DFT results

Crystal	Space group	Case	Method	Remark	Result	experiment
AuCoS2	R-3m	-	LDA	-	wavenumber of the lowest-lying optical phonon at the Brillouin zone centre (negative if imaginary) 78.30 cm⁻¹	-
trigonal SnY3Mg2	P-3m1	keeping the Mg2Y3Al lattice	r²SCAN+rVV10	-	D(E) averaged from about 0.2 eV below to about 0.2 eV above EF 0.584 states/eV per atom	-
orthorhombic BiAu2Sr2	Cmmm	-	PBEsol	-	wavenumber of the lowest-lying optical phonon at the Brillouin zone centre (negative if imaginary) 47.11 cm⁻¹	-
tetragonal In6AgNiPd4	I4/mmm	-	PBEsol	-	D(E) averaged from about 0.4 eV below to about 0.4 eV above EF 0.318 states/eV per atom; polycrystalline shear modulus in the Voigt-Reuss-Hill approximation 29.03 GPa; Hill Young's modulus EH 80.76 GPa; single-crystal elastic constant C11 178.6 GPa; single-crystal elastic constant C12 76.91 GPa; single-crystal elastic constant C13 114.6 GPa	-
orthorhombic RuSi3O8	Immm	-	r2SCAN	-	magnetic moment 0.2 μ_B/atom	-
chalcopyrite AlAgSe2	-	-	HSE06	-	calculated band gap Eg 2.3 eV	band gap = 2.55 eV
monoclinic Sn3Ge7Si2	Cm	-	optB88-vdW	-	cell volume per atom 26 Å^3/atom	-
Al4SiC4	P63mc	-	r²SCAN-L	-	cell volume per atom 11 Å^3/atom	volume = 11.20 Å³/atom (298 K, diffraction)
In2AlN3	Cm	-	PBEsol	-	calculated band gap Eg 0.6 eV	-
triclinic AlC4O2F2	P-1	-	PBEsol	-	cell volume per atom 14 Å^3/atom	-
triclinic C18H18Cl2N2O2	P-1	-	r²SCAN+D3(BJ)	-	largest Cl–ligand distance in the first coordination shell 1.744 Å	-
monoclinic In2Au2S3Te	C2	-	AM05	doubtful	directionally averaged hole effective mass (harmonic mean) 0.936 mₑ	-
Pd3Si4	R-3m	-2.4% biaxial strain in the (0001) plane	HLE17	-	calculated band gap Eg 0.0 eV	-
CaPdPO6	P312	-1.2% biaxial strain in the (0001) plane	r2SCAN	-	relative change in the (0001) interplanar spacing 1.208 %	-
rhombohedral Ni2AgIO6	R3	+1% equibiaxial strain in (0001)	PBEsol	not the ground state	cell volume per atom 11 Å^3/atom	-
trigonal Cd5BeTe6	P3m1	-1.2% equibiaxial strain in (11-20)	PET-MAD-S 1.6 (machine-learned potential)	-	total energy per atom referenced to zero strain 1.631 meV atom⁻¹; mean in-plane stress (negative in compression) -0.671 GPa	-
monoclinic SnSr2H8	C2/m	-	PBEsol	-	electron band mass 0.86 mₑ	-
tetragonal Bi2Au2O2SSe	P4mm	-	evGW0@r²SCAN	-	calculated band gap Eg 0.5 eV	-
trigonal Al5Ga3N7As	P3m1	-	r2SCAN	-	spectral reflectance at 589 nm 8.188 %; refractive index at a wavelength of 589 nm 1.611; absorption index k at 589 nm 0.449; refractive index at a wavelength of 193 nm 2.368; absorption index k at 193 nm 0.681	-
trigonal Mo2Nb2CN3	P3m1	under an applied pressure of 6 GPa	PBEsol	-	calculated band gap Eg 0.0 eV	-
tetragonal AuCa4O5	I4/m	-	r2SCAN	-	D(E) averaged from about 0.2 eV below to about 0.2 eV above EF 0.447 states/eV per atom	-
tetragonal TaZrSrBaO6	P4/nmm	-	SevenNet-0 (machine-learned potential)	-	cell volume per atom 14 Å^3/atom	-
monoclinic Pt2SnO6	C2/m	-	rev-vdW-DF2	-	cell volume per atom 12 Å^3/atom	-
trigonal V2Ta2NiCo6	P3m1	-3% equibiaxial strain in (0001)	r2SCAN	-	D(E) averaged from about 0.4 eV below to about 0.4 eV above EF 0.773 states/eV per atom; total energy per atom referenced to zero strain 35.01 meV atom⁻¹; mean in-plane stress (negative in compression) -15.69 GPa	-
orthorhombic Ge2SnC2	Imm2	-	r²SCAN+rVV10	-	ΔEf 0.8 eV/atom	-
orthorhombic LaSe2	Pma2	-	PBEsol	-	cell volume per atom 25 Å^3/atom	-
GeC	P63/mmc	-	HSE06	-	calculated minimum vertical band gap 1.165 eV	-
triclinic SnCdCu2S4	P1	-	r2SCAN	-	ρ 4.720 g cm⁻³; mean nearest-neighbour (NN) spacing 2.331 Å; lattice parameter a 6.767 Å; b-axis length 6.770 Å; unit-cell edge length c 7.893 Å	SnCdCu2S4 (tetragonal, I-42m): density = 4.77 g/cm³ (calculated from X-ray cell)
Pd2Cu3In3	P-62m	-	MACE-MPA-0 (machine-learned potential)	doubtful: it relaxed to a cell whose proportions differ from the given one's by over 8%	wavenumber of the lowest-lying optical phonon at the Brillouin zone centre (negative if imaginary) 49.19 cm⁻¹	-
LaAlRu2O6	R3	on the lattice of LaScRu2O6	r2SCAN	-	mean nearest-neighbour (NN) spacing 2.028 Å; Al-site bond length averaged over the 6 nearest neighbours 1.970 Å	-
monoclinic C2H6Mg	P21/c	keeping the C2H6Zn lattice	AM05	-	electron band mass 0.59 mₑ	-
cubic HgSrBaSi	F-43m	-	BEEF-vdW	-	longitudinal sound velocity vl (polycrystalline) 3.158 km s⁻¹; transverse sound velocity vt of the polycrystalline aggregate 1.875 km s⁻¹; ΘD (elastic) 193.3 K	-